C8H9BrN2O (P21): theory against experiment

Volume. Experiment gives 10.52 Å³/atom (296 K, diffraction). Calculations give 9.83 Å³/atom with r2SCAN+rVV10.